Calculated properties

Q: What does GGA-PBE give for Na₂PbNP (P4/mmm)?
A: The volume per atom is 19.8 Å³/atom.

Q: What does rev-vdW-DF2 give for HfSSe (P2/m)?
A: The volume per atom is 23.6 Å³/atom.

Q: What does GGA-PBE give for B20 RuSi?
A: The volume per atom is 13.3 Å³/atom.

Task: estimate the GGA-PBE result for Hf₃Zr₂N₅ (Immm) (+2% biaxial strain parallel to (100)).
Answer: volume per atom 12.2 Å³/atom

Task: estimate the SevenNet-l3i5 (machine-learned potential) result for ZrW₃TiC₅ (R3m) (external pressure of 6 GPa).
Answer: volume per atom 10.7 Å³/atom

Task: estimate the rev-vdW-DF2 result for MgPbO₂ (P4mm).
Answer: volume per atom 17.7 Å³/atom

As measured, FeP (Pnma) has a volume of 11.80 Å³/atom (diffraction).
Task: estimate the MACE-MPA-0 (machine-learned potential) result for MnP-type FeP (Pnma).
Answer: volume per atom 10.6 Å³/atom

Q: What does GGA-PBEsol give for double perovskite LiSr₂ReO₆ (Fm3̄m) (uniaxially strained by +3% along [111])?
A: The volume per atom is 12.1 Å³/atom.

Task: estimate the SevenNet-0 (machine-learned potential) result for Al₂PAs (R3m).
Answer: volume per atom 22.1 Å³/atom

Q: What does PET-OMAD-S (machine-learned potential) give for Ti3Ta2Al11 (P4mm) (+1.2% uniaxial strain along [100])?
A: The volume per atom is 15.7 Å³/atom.

Q: What does GGA-PBEsol give for Ta₅TiC₆ (C2/m) (+1.2% biaxial strain parallel to (001))?
A: The volume per atom is 11.0 Å³/atom.

Q: What does GGA-PBEsol give for La3ScO6 (R3) (-0.8% biaxial strain in the (0001) plane)?
A: The volume per atom is 17.0 Å³/atom.

Task: estimate the GGA-PBE result for AuCuSn₂ (P3̄m1) (uniaxially strained by -2.4% along [0001]).
Answer: volume per atom 21.5 Å³/atom

Task: estimate the MS2 result for LaO (Fm3̄m).
Answer: volume per atom 16.8 Å³/atom

Q: What does GGA-PBE give for Tb₂Co₃Ge₅ (C2/c)?
A: The volume per atom is 16.4 Å³/atom.

Task: estimate the SevenNet-0+D3(BJ) (machine-learned potential) result for InCu₇O₄ (P2/m) (uniaxially strained by +3% along [001]) (remark: doubtful: it relaxed to a cell whose proportions differ from the given one's by over 8%).
Answer: volume per atom 13.1 Å³/atom